Calculations on LaAl3 in Pm-3m with PBEsol yield a cell volume per atom of 21.4 Å3/atom.
Calculations on AlPS$_{3}$Se in #1 with PBEsol yield an enthalpy of formation of -0.53 eV per atom.
Calculations on ZrIn$_{2}$ in #70 with MACE-MPA-0 (machine-learned potential) yield a cell volume per atom of 23.4 Å3/atom.
Calculations on LaPdAs2 in R-3m with PET-MAD-S 1.6 (machine-learned potential) (remark: doubtful: it relaxed to a cell whose proportions differ from the given one's by over 8%) yield an enthalpy of formation of -0.88 eV per atom.
Calculations on GaBNAs in P-6m2 (at 1 GPa) with rev-vdW-DF2 yield a softest optical mode frequency at q = 0 (negative if unstable) of 33.56 cm-1.
With r²SCAN, we obtain for CaRuP in #129 (remark: doubtful: the cell's symmetry or starting geometry may have kept it from a lower structure) a cell volume per atom of 18.5 Å3/atom.
With M06-HF, we obtain for Cu$_{2}$ZnSnS$_{2}$Se$_{2}$ in #42 a theoretical lowest direct bandgap of 6.333 eV.
With r²SCAN, we obtain for CsHSe3 in P21 a first-shell ⟨d⟩ at the Se site of 2.163 Å.
Calculations on PtAu5 in Cmmm (-3.6% biaxial strain in the (100) plane, other dimensions held) with HSE06 (remark: without LO-TO splitting) yield a maximum zone-center phonon frequency (no LO-TO splitting) of 187 cm-1.
With PET-OMat-S (machine-learned potential), we obtain for CaAlIn in #139 a VRH shear modulus G of 22.71 GPa, a VRH-averaged elastic modulus E of 57.21 GPa, an elastic constant C$_{11}$ of 61.89 GPa, an elastic constant C$_{12}$ of 26.41 GPa, an elastic constant C$_{13}$ of 26.37 GPa and an elastic constant C$_{33}$ of 77.02 GPa.
Calculations on defect chalcopyrite zinc gallium telluride with PET-OMat-S (machine-learned potential) yield an enthalpy of formation of -0.39 eV per atom.
Calculations on NbRh$_{2}$Al$_{3}$ in #123 with r²SCAN yield an enthalpy of formation of -0.89 eV per atom.
Calculations on ZrMo$_{2}$SiC$_{4}$ in #156 with PBEsol yield a D(E) averaged from about 0.2 eV below to about 0.2 eV above E$_{F}$ of 0.336 states/eV per atom, a VRH shear modulus G of 73.71 GPa, a VRH-averaged elastic modulus E of 197.3 GPa, an elastic constant C$_{11}$ of 348.9 GPa, an elastic constant C$_{12}$ of 221.5 GPa and an elastic constant C$_{13}$ of 104.1 GPa.
With r²SCAN, we obtain for Ta$_{5}$V in #123 (+1.5% uniaxial strain along [110]) a D(E) averaged from about 0.2 eV below to about 0.2 eV above E$_{F}$ of 1.411 states/eV per atom, an energy relative to the unstrained structure of 2.058 meV atom⁻¹ and a uniaxial stress (+ tensile, − compressive) of 2.388 GPa.
With WC, we obtain for Li$_{3}$TeH in #221 a cell volume per atom of 14.7 Å3/atom.
In experiments on Fe3Ge (Fm-3m), the saturation moment per atom is 1.323 μB (saturation magnetisation). Calculations on Fe3Ge in Fm-3m with LDA yield a magnetic moment per atom of 1.28 μB/atom.
Calculations on CaSr$_{2}$As$_{2}$ in #164 with PBEsol yield a theoretical band-gap energy of 0.45 eV.
With r²SCAN+D3(BJ), we obtain for Ca$_{2}$InO$_{3}$Cl in #129 a theoretical band-gap energy of 3.03 eV.
Measurements on unstrained ZnS (F-43m) find a volume of 20.51 Å³/atom (diffraction). Calculations on zinc-blende ZnS in #216 (-2% biaxial strain in the (110) plane) with PBEsol yield a cell volume per atom of 18.7 Å3/atom.
Calculations on CsClF in #139 with LDA yield a theoretical lowest direct bandgap of 3.188 eV.
Calculations on Ga2SeTe2 in Imm2 (+3% biaxial strain in the (001) plane, other dimensions held) with r²SCAN (remark: without LO-TO splitting) yield a maximum zone-center phonon frequency (no LO-TO splitting) of 255 cm-1.
Calculations on MgIrGa in I4mm with rMGGAC yield a theoretical band-gap energy of 0.00 eV.
With HSE12s, we obtain for YTi$_{2}$Al$_{4}$ in #139 a theoretical band-gap energy of 0.00 eV.
With SevenNet-0 (machine-learned potential), we obtain for Ti$_{4}$TaCo$_{5}$ in #123 an elastic constant C$_{44}$ of 17.82 GPa and a Poisson's ratio from the Hill-averaged bulk and shear moduli of 0.454.
With r²SCAN+D4, we obtain for Mg$_{6}$Se$_{5}$S in #189 a directionally averaged hole effective mass (harmonic mean) of 0.503 m₀, a maximum phonon frequency at Γ (simulation cell) of 385.5 cm-1 and an excess enthalpy over a mechanical mixture of P63/mmc MgSe and P63/mmc MgS of 6.272 meV atom⁻¹.
With CAM-B3LYP, we obtain for Cs$_{2}$LiInI$_{4}$ in #10 a theoretical band-gap energy of 5.89 eV.
With r²SCAN+D3(BJ), we obtain for Ag$_{4}$CaBi$_{2}$ in #166 a theoretical band-gap energy of 0.00 eV.
With HSE06, we obtain for Ca$_{4}$N$_{2}$ClI in #187 (-2% uniaxial strain along [11-20]) a cell parameter along the c axis of 13.97 Å, a mass per unit volume of 3.521 g cm⁻³, an average nearest-neighbour interatomic distance of 2.610 Å, a min. Ca–1NN distance of 2.438 Å, a longest Ca–neighbour distance in the first coordination sphere of 2.486 Å and an average lateral strain of 0.431 %.
With r²SCAN, we obtain for LaAgIn$_{2}$ in #160 (on the lattice of SrAgIn2) an average nearest-neighbour interatomic distance of 3.018 Å and an average La-site bond length (11 nearest neighbors) of 3.547 Å.
Calculations on Cs$_{2}$KAu$_{3}$Br$_{6}$ in #12 with HSE06 yield an enthalpy of formation of -1.13 eV per atom.
Calculations on Hf6Mn3NiIr2 in Immm with PBEsol yield an incompressibility of 194 GPa.
Calculations on In$_{2}$Al$_{3}$N$_{5}$ in #166 (at 5 GPa) with PET-OMat-S (machine-learned potential) yield a cell volume per atom of 10.0 Å3/atom.